| crystal | space group | case | method | result | experiment |
|---|---|---|---|---|---|
| CuPd | P4/mmm | on the lattice of AuCu | HSE | computed band-gap energy 0.00 eV | unstrained CuPd (Pm-3m): band gap 0 eV (metallic, no gap) |
| In5FeY | P4/mmm | - | AM05 | net spin moment 0.00 μ_B/atom | - |